Simulation summary

Compound; Space group; Case; lab value; Method; Result
ZnLa2TiO6; R-3; neutral antisite Zn on the La sublattice (Zn_La), calculated in a cell of 30 atoms; undoped ZnLa2TiO6 (P21/c): band gap 3.9 eV (powder, diffuse reflectance); HSE06; "calculated widest gap near the Fermi level 4.194 eV; calculated gap between filled and empty levels 0.086 eV; largest spin moment on one atom 0.089 μB"
ordered WS1.5Se0.5; P-6m2; -; -; PBE; "calculated widest gap near the Fermi level 0.891 eV; calculated gap between filled and empty levels 0.891 eV"